crystal	symmetry	method	net spin moment [Bohr magnetons per atom]	experiment
Mn$_4$ZnGeN$_2$	#187	r2SCAN	0.00	-
La$_5$Au$_2$Sb	#140	r2SCAN	0.14	-
La2Rh4Bi3Sb	P-4m2	r2SCAN	0.10	-
CsCuAlF$_6$	#74	r²SCAN+U	0.00	-
CaAg$_2$InCl$_8$	#10	r²SCAN+rVV10	0.00	-
MgCoNi$_2$C	#123	r2SCAN	0.23	-
Eu2Tc2O7	Fd-3m	r2SCAN	1.36	-
C$_{16}$H$_{16}$CuN$_2$O$_5$	#2	r²SCAN+rVV10	0.00	-
Cr2NiIr	Pmm2	r2SCAN	0.00	-
La$_2$ScTiS$_6$	#14	r2SCAN	0.00	-
Cs$_2$RhF$_6$	#139	r2SCAN	0.11	-
Fe$_3$Pt	#71	r2SCAN	2.29	Fe0.75Pt0.25 (Pm-3m): saturation moment per atom 2.15 μB
Sr$_2$CrNpO$_6$	#2	r²SCAN+U	0.00	-
CuH$_{10}$As$_4$O$_{16}$	#2	r²SCAN+U+rVV10	0.00	-
V$_3$AsTe$_3$	#176	r2SCAN	0.00	-
Sr2Cu2Cl7	C2/m	r²SCAN+rVV10	0.09	-
CuRuO$_3$F	#2	r²SCAN+U	0.00	-
V$_5$Co	#65	r2SCAN	0.04	-
SrMg$_{30}$MnO$_{32}$	#123	r²SCAN+U	0.08	-
Mn$_3$CoSi	#198	r2SCAN	0.68	-
PaTl$_2$Po$_3$	#12	r²SCAN+rVV10	0.17	-
K4SrNp3O12	Im-3m	r2SCAN	0.00	-
LiCe$_2$TiO$_6$	#14	r²SCAN+U	0.00	-
Sc2Cr3Si4	P41212	r2SCAN	0.00	-